Task: estimate the r2SCAN meta-GGA result for AlCoRuTa in No. 99.
Answer: incompressibility 224 GPa

Task: estimate the LAK result for zinc-blende InP.
Answer: G<sub>Hill</sub> 36.35 GPa, VRH Young's modulus 92.51 GPa, elastic stiffness c11 98.37 GPa, elastic stiffness c12 52.41 GPa and elastic stiffness c44 49.44 GPa
In the lab, it shows a shear modulus of 33 GPa, a Young's modulus of 93.8 GPa (zincblende, isotropic polycrystal average), a C11 of 102.2 GPa (single crystal, 298 K), a C12 of 57.6 GPa (single crystal, 298 K) and a C44 of 46 GPa (cubic ZnS structure).

Task: estimate the DFT (PBE) result for a 2D form of ZrHf<sub>2</sub>S<sub>2</sub>Se<sub>4</sub> (under an in-plane biaxial strain of -1%).
Answer: CBM depth below vacuum 5.11 eV

Task: estimate the DFT (PBE) result for Ta3CN2 in Amm2 (-1.5% biaxial strain in the (001) plane).
Answer: average volume per atom 11.6 Å3/atom

Task: estimate the DFT (PBE) result for NiTi<sub>3</sub>Mg<sub>2</sub>C in No. 227.
Answer: ΔE<sub>f</sub> -0.21 eV atom⁻¹

Q: What does PET-OMat-S (machine-learned potential) give for Nb<sub>3</sub>Zr<sub>2</sub>N<sub>5</sub> in No. 187?
A: The elastic stiffness c44 is 144.8 GPa, the ν<sub>VRH</sub> is 0.243, the polycrystalline longitudinal elastic wave velocity v<sub>l</sub> is 8.050 km s⁻¹, the polycrystalline transverse sound velocity is 4.690 km s⁻¹ and the Debye temperature (elastic) is 684.7 K.

Task: estimate the PET-MAD-S 1.6+D3(BJ) (machine-learned potential) result for ordered GaP<sub>0.5</sub>As<sub>0.25</sub>Sb<sub>0.25</sub> in No. 82.
Answer: lowest ω<sub>opt</sub>(Γ) (< 0 if imaginary) 79.38 1/cm

Q: What does DFT (PBE) give for β-GaN (P = 1.5 GPa) (remark: doubtful: it includes the strain energy of another functional's geometry)?
A: The ΔH relative to P63/mmc is -403.4 meV/atom.

Task: estimate the DFT (PBE) result for PdCrO2 in C2/m (+3% uniaxial strain along [010]).
Answer: length of lattice vector a 4.959 Å, lattice parameter b 3.066 Å, unit-cell edge length c 6.278 Å, ρ 6.844 g cm⁻³, mean distance to the closest neighbouring atom 1.988 Å and shortest Cr–X distance (X in the first shell) 1.976 Å

Task: estimate the DFT (PBE) result for GaTa<sub>2</sub>Sc<sub>2</sub>As in No. 22 ((010) in-plane biaxial strain of -1.6%).
Answer: average volume per atom 17.9 Å3/atom

Q: What does r2SCAN meta-GGA give for YScN<sub>2</sub> in No. 166?
A: The ΔE<sub>f</sub> is -2.07 eV atom⁻¹.

Task: estimate the GW (G0W0@PBE) result for WZ AlAs ((10-10) in-plane biaxial strain of +3.6%).
Answer: calculated electronic band gap 1.84 eV
In the lab, unstrained AlAs (cubic, F-43m) shows a band gap of 2.16 eV (indirect).

Task: estimate the DFT (PBEsol) result for Mn<sub>2</sub>Sb in No. 129 (without spin polarization).
Answer: average volume per atom 14.5 Å3/atom
As measured, Mn2Sb (P4/nmm) has a volume of 18.17 Å³/atom (diffraction).

Q: What does PBE+D3(BJ) give for Se in P3121 (+2% uniaxial strain along [11-20], other dimensions held)?
A: The mean distance to the closest neighbouring atom is 2.440 Å, the shortest Se–X distance (X in the first shell) is 2.440 Å and the longest Se bond length in the first coordination shell is 2.444 Å.

Q: What does DFT-LDA give for Al<sub>10</sub>CoMo in No. 148?
A: The average volume per atom is 14.5 Å3/atom.

Q: What does HSE06@PBE give for ordered Sn<sub>0.5</sub>Ge<sub>1.5</sub>SiN<sub>4</sub> in No. 6 (+3% biaxial strain parallel to (001), zero out-of-plane strain)?
A: The calculated electronic band gap is 3.04 eV.

Task: estimate the GFN1-xTB (tight binding) result for ordered W<sub>0.75</sub>Mo<sub>0.25</sub>SSe in No. 156 ((0001) in-plane biaxial strain of -3%) (remark: doubtful).
Answer: harmonic average of the effective mass of holes over crystal directions 1.279 m_0

Q: What does PET-MAD-S 1.6 (machine-learned potential) give for GeSb<sub>2</sub>Se<sub>2</sub>Te<sub>2</sub> in No. 44 (remark: without LO-TO splitting)?
A: The top zone-centre optical mode is 222 1/cm.

Q: What does DFT (PBE) give for ZnO in F-43m (-0.8% uniaxial strain along [111]) (remark: without LO-TO splitting)?
A: The top zone-centre optical mode is 364 1/cm.
Measurements on ZnO (P63mc) find a highest zone-centre phonon of 552 cm⁻¹ (the silent B1 mode, at 10 K, by inelastic neutron scattering, on a single crystal).

Q: What does MACE-MPA-0 (machine-learned potential) give for Al<sub>3</sub>Ta<sub>2</sub>C<sub>4</sub> in No. 194?
A: The elastic stiffness c44 is 125.5 GPa, the ν<sub>VRH</sub> is 0.274, the polycrystalline longitudinal elastic wave velocity v<sub>l</sub> is 7.082 km s⁻¹, the polycrystalline transverse sound velocity is 3.949 km s⁻¹ and the Debye temperature (elastic) is 584.0 K.

Q: What does DFT (PBE) give for NbTiHfN<sub>3</sub> in No. 107?
A: The average DOS within approximately ±0.2 eV of the Fermi level is 0.362 states/eV per atom, the polarization-averaged intraband plasma energy is 7.038 eV, the ħω_p,ab is 8.488 eV, the directionally averaged resistivity–mean free path product is 7.969 10⁻¹⁶ Ω m² and the in-plane ρ<sub>0</sub> × λ (⊥ c) is 5.570 10⁻¹⁶ Ω m².

Task: estimate the GFN1-xTB (tight binding) result for wurtzite GaAs.
Answer: average volume per atom 24.1 Å3/atom
When GaAs (F-43m) is measured, the volume is 22.59 Å³/atom (diffraction).

Task: estimate the DFT (PBEsol) result for CdY<sub>2</sub>S<sub>4</sub> thiospinel ((001) in-plane biaxial strain of -0.5%) (remark: without LO-TO splitting).
Answer: top zone-centre optical mode 334 1/cm

Task: estimate the DFT (PBEsol) result for WMo in Cmme (+1.5% biaxial strain in the (001) plane).
Answer: longest W bond length in the first coordination shell 2.760 Å and ε<sub>zz</sub> (z normal to the (001) plane) -1.376 %